Computed values

## palmierite-type Ba3Nb2O8
LAK results
computed max. energy gap near EF: 5.370 eV
computed E_gap (HOMO-LUMO): 5.370 eV

## Ge2As2Te5 (space group P-3m1), Te-site Lu (next to 3 As), x_Lu = 5%
DFT-HSE06 results
computed max. energy gap near EF: 0.305 eV
computed E_gap (HOMO-LUMO): 0.000 eV

## Cd3Zn4Te7 (space group R3m)
optB86b-vdW results
computed max. energy gap near EF: 0.654 eV
computed E_gap (HOMO-LUMO): 0.654 eV

## H2Cd2SO6 (space group C2/c), Cd-site Sb, x_Sb = 12.5%
DFT-PBEsol results
computed max. energy gap near EF: 2.389 eV
computed E_gap (HOMO-LUMO): 0.000 eV

## ScGa3Al2N6 (space group R3), N-site P (site 2 of 4), 1 of 24 replaced
r²SCANh results
computed max. energy gap near EF: 3.701 eV
computed E_gap (HOMO-LUMO): 3.701 eV

## strontium orthostannate (space group P4_2/ncm), Sn-site Re, 1 of 4 replaced
DFT-HSE06 results
remark: doubtful
computed max. energy gap near EF: 2.300 eV
experimental value: undoped Sr2SnO4 (Cmce): optical gap = 4.6 eV (roughly, at an unstated temperature, by optical absorption)

## NbBr2I2 (space group Immm)
HSE06+SOC results
computed max. energy gap near EF: 1.724 eV
computed E_gap (HOMO-LUMO): 1.724 eV

## SnGeBi2Te5 (space group R3m)
r²SCAN+rVV10 results
computed max. energy gap near EF: 0.351 eV
computed E_gap (HOMO-LUMO): 0.351 eV

## pyrite-type SiN2, Si-site Mo, 1 of 16 replaced
r²SCAN+rVV10 results
computed max. energy gap near EF: 2.612 eV
computed E_gap (HOMO-LUMO): 0.740 eV

## Ga3Al2Sb5 (space group C2)
DFT-HSE06 results
computed max. energy gap near EF: 1.395 eV
computed E_gap (HOMO-LUMO): 1.395 eV
experimental value: Al0.4Ga0.6Sb (alloy, F-43m): band gap = 1.16 eV (300 K, cast ingot, p-type 8.6e17 to 2.8e18 cm-3, optical)

## Ge2Si5 (space group I-4m2), Ge-site Sn (site 2 of 2), x_Sn = 25%
GW (G₀W₀@r²SCAN) results
computed max. energy gap near EF: 0.695 eV
computed E_gap (HOMO-LUMO): 0.695 eV

## ThCdNAs (space group R-3m), N-site P, 1 of 8 replaced
DFT-HSE06 results
computed max. energy gap near EF: 1.143 eV
computed E_gap (HOMO-LUMO): 1.143 eV